Simulation summary

When trilithium vanadate (space group P2/c) (lattice parameters set to Li₃NbO₄ values) is calculated with PBEsol, the hole effective mass (harmonic mean over directions) is 1.555 m₀.
We ran PBEsol on TiAlPt₁₀P₂ (space group I4/mmm) and found that its density of states within about 0.4 eV of the Fermi energy is 0.435 states/eV per atom.
We ran PBEsol on Pb2GeSe4 (space group P21/m) (on the lattice of Ba2GeSe4) and found that its hole effective mass (harmonic mean over directions) is 0.451 m₀.
We ran PET-MAD-S 1.6+D3(BJ) (machine-learned potential) on C₈H₈ClNO₆ (space group P1̄) (at 6 GPa) and found that its mean atomic volume is 8.0 Å^3/atom. In the lab, C8H8ClNO6 (P-1) at ambient pressure shows a volume of 10.37 Å³/atom (223 K, diffraction).
We ran r2SCAN+D3(BJ) on C26H34N4 (space group P-1) (at 1 GPa) (remark: doubtful: the cell isn't fully relaxed) and found that its CBM effective mass is 1.89 m₀.
When A15 Zr₃Au (biaxial ε∥ = -3%, (110) plane) is calculated with EAM (force field), the E_strained − E_unstrained is 11.07 meV atom⁻¹ and the average in-plane stress (tensile positive) is -2.726 GPa.
We ran HSE06 on Sc₅MnPd₄ (space group P4/mmm) (collinear AFM, moments changing sign from one (100) plane to the next) and found that its density of states within about 0.4 eV of the Fermi energy is 0.533 states/eV per atom.
When NaCuGa₂Te₄ (space group I4̄2m) is calculated with r2SCAN, the formation enthalpy is -0.45 eV atom⁻¹.
We ran PBEsol on TiMoPbC (space group P6₃mc) and found that its lowest zone-centre optic mode frequency (negative when imaginary) is 49.13 cm^-1.
We ran MACE-MPA-0 (machine-learned potential) on CuZn₂P₂O₈ (space group P1̄) (remark: without LO-TO splitting) and found that its maximum zone-center phonon frequency (no LO-TO splitting) is 1020 cm^-1.
We ran HSE06 on CsCl-type CoSi (space group Pm-3m) and found that its computed electronic band gap is 0.00 eV.
We ran rVV10 on MnCo₃ (space group P6̄m2) (lattice parameters set to WCo₃ values) and found that its density of states within about 0.2 eV of the Fermi energy is 1.261 states/eV per atom, its average electron speed at the Fermi level is 2.062 10⁵ m/s, its spin polarization ratio near the Fermi energy is -43.97 %, its highest spin magnetic moment among all atomic sites is 3.099 Bohr magnetons, its magnetocrystalline anisotropy energy E_MCA (positive favors an easy axis) is -0.273 meV atom⁻¹ and its magnetocrystalline anisotropy energy per unit volume (positive values favor an easy axis) is -3.455 MJ/m³. Measurements on unstrained Co0.75Mn0.25 (alloy, Fm-3m) find an ordered moment of 0.6 μB (for Co, average moment).